DFT results

Ni4N (Pm-3m); PET-OMat-S (machine-learned potential) (remark: without LO-TO splitting); top zone-centre optical mode 552 1/cm
Pb2SSe (R3m, no. 160); PET-OMat-S (machine-learned potential) (remark: doubtful: it relaxed to a cell whose proportions differ from the given one's by over 8%; without LO-TO splitting); top zone-centre optical mode 199 1/cm
AlIrRuTi (P4mm, no. 99), [110] axis strained by +2%, remaining dimensions unchanged; PET-OMat-S (machine-learned potential) (remark: without LO-TO splitting); top zone-centre optical mode 389 1/cm
SnHfCd2O6 (P4/m, no. 83); MACE-MPA-0 (machine-learned potential) (remark: without LO-TO splitting); top zone-centre optical mode 718 1/cm
B20 cobalt monogermanide, at 5 GPa; DFT (r2SCAN) (remark: without LO-TO splitting); top zone-centre optical mode 313 1/cm
ZrSiGe2 (P3m1); DFT-PBE (remark: without LO-TO splitting); top zone-centre optical mode 379 1/cm
hcp Ag (P63/mmc), -2% biaxial strain in the (0001) plane; SCC-DFTB (tight binding) (remark: without LO-TO splitting); top zone-centre optical mode 110 1/cm
matlockite-type lanthanum oxide iodide; DFT-PBE (remark: without LO-TO splitting); top zone-centre optical mode 459 1/cm
NiRuSi4 (P4/mmm, no. 123); DFT-PBEsol (remark: without LO-TO splitting); top zone-centre optical mode 394 1/cm
calcite-type scandium orthoborate, at 1.5 GPa; DFT-PBE (remark: without LO-TO splitting); top zone-centre optical mode 1198 1/cm
zirconium silicon sulfide (ZrSiS) (P4/nmm, no. 129), (001) plane strained biaxially by -0.5%; MACE-MPA-0 (machine-learned potential) (remark: without LO-TO splitting); top zone-centre optical mode 335 1/cm; vs lab value: unstrained ZrSiS (tetragonal PbFCl-type, P4/nmm): highest zone-centre phonon 347 cm⁻¹ (single crystal, 300 K, Raman spectroscopy)
NaLaZr2O6 (I-42m); MACE-MPA-0 (machine-learned potential) (remark: without LO-TO splitting); top zone-centre optical mode 754 1/cm
Ga2PSb (P3m1, no. 156), using the Al2PSb cell parameters; DFT-PBE (remark: without LO-TO splitting); top zone-centre optical mode 326 1/cm
tetragonal platinum monosulfide, (001) plane strained biaxially by +1%; SevenNet-0 (machine-learned potential) (remark: without LO-TO splitting); top zone-centre optical mode 398 1/cm
Ti3ZrO8 (P2, no. 3); DFT-PBEsol (remark: without LO-TO splitting); top zone-centre optical mode 794 1/cm
Mg4SSeTe2 (R3m, no. 160); MACE-MPA-0 (machine-learned potential) (remark: without LO-TO splitting); top zone-centre optical mode 342 1/cm
ZnCdTe2 (P3m1, no. 156), (0001) plane strained biaxially by -1%; bond-order (force field) (remark: without LO-TO splitting); top zone-centre optical mode 228 1/cm
B1 hafnium monocarbide; RPBE (remark: without LO-TO splitting); top zone-centre optical mode 418 1/cm
WIn2O6 (P42/mnm, no. 136), (001) plane strained biaxially by +1%; PET-MAD-S 1.6 (machine-learned potential) (remark: without LO-TO splitting); top zone-centre optical mode 836 1/cm
carbon (C) (Fd-3m, no. 227); DFT-PBEsol (remark: without LO-TO splitting); top zone-centre optical mode 1333 1/cm; vs lab value: highest zone-centre phonon 1332 cm⁻¹ (diamond, single crystal, Raman)
HfZr3Si4 (Pm); MACE-MPA-0 (machine-learned potential) (remark: without LO-TO splitting); top zone-centre optical mode 352 1/cm
SnTiSrBaO6 (F-43m, no. 216); MACE-MPA-0 (machine-learned potential) (remark: without LO-TO splitting); top zone-centre optical mode 742 1/cm
Nb3Al3N8 (P-6, no. 174); SevenNet-l3i5 (machine-learned potential) (remark: without LO-TO splitting); top zone-centre optical mode 896 1/cm
AlGa3As4 (Cm, no. 8), (001) plane strained biaxially by -1%; GFN1-xTB (tight binding) (remark: without LO-TO splitting); top zone-centre optical mode 333 1/cm